DFT-LDA run on Nb2Mo4IrPt in Pm, +0.8% [010] uniaxial strain finished: longest distance from Pt to its first shell of neighbours = 2.824 Å, mean transverse strain = -0.198 %
LAK run on B2 PtMn, at 10 GPa finished: net moment = 2.31 μB/atom
SevenNet-l3i5 (machine-learned potential) run on HfZr in P-6m2 finished: volume = 23.0 Å³/atom
HSE06 hybrid DFT run on Sb2SeTe2 in R3m, +1% [1-100] uniaxial strain, lateral dimensions fixed finished: calculated smallest direct gap = 0.317 eV; vs observed: unstrained Sb2SeTe2 (alloy, R-3m): band gap = 0.24 eV (300 K, infrared transmission)